Simulation summary

| Crystal | Space group | Case | Method | Remark | Result | lab value |
|---|---|---|---|---|---|---|
| carbon dioxide (CO$_{2}$) | P4$_{2}$/mnm | at 2 GPa | DSH | - | calculated lowest direct band-gap energy E$_{dir}$ 12.44 eV | - |
| AlGaO$_{3}$ | C2/c | - | HSE06 hybrid DFT | - | calculated band-gap energy 4.94 eV | AlGaO3 (alloy, R-3c): band gap = 6.45 eV (film, XPS energy-loss onset) |
| CeNi | Cmcm | -0.5% uniaxial strain along [010] | HSE06 hybrid DFT | - | calculated band-gap energy 0.00 eV | unstrained CeNi (Cmcm): band gap = 0 eV (a metal, no gap) |
| CdZnSeTe | R3m | - | r2SCAN meta-GGA | - | calculated lowest direct band-gap energy E$_{dir}$ 0.381 eV | - |
| Fe$_{2}$PdPt$_{6}$ | C2/m | - | SevenNet-0 (machine-learned potential) | - | formation energy per atom -0.10 eV per atom | - |
| Hf2MoSiC4 | P3m1 | P3m1 order with 20% unlike pairs | GGA-PBEsol | - | cell volume per atom 13.5 Å3/atom | - |
| HfMnSe$_{4}$ | C2/m | - | r2SCAN+rVV10 | - | magnetic moment per atom 0.51 Bohr magnetons per atom | - |
| Sr4N2HCl | R-3m | - | DFT-LDA | doubtful: it includes the strain energy of another functional's geometry | formation energy per atom -1.29 eV per atom | - |
| Ca$_{2}$AuO$_{2}$Cl | R-3m | -1% biaxial strain in the (0001) plane | DFT-LDA | - | cell volume per atom 17.4 Å3/atom | - |
| ScFeSb | P6$_{3}$mc | no spin | r2SCAN-L | - | electronic DOS in a window of about ±0.4 eV centered on the Fermi energy 1.002 states/eV per atom | - |
| H$_{8}$N$_{2}$ClF | F-43m | at 5 GPa | HSE06 hybrid DFT | - | calculated band-gap energy 7.86 eV | - |
| Fe6AlGaSi4 | P6/mmm | - | HSE06 hybrid DFT | - | calculated band-gap energy 0.00 eV | - |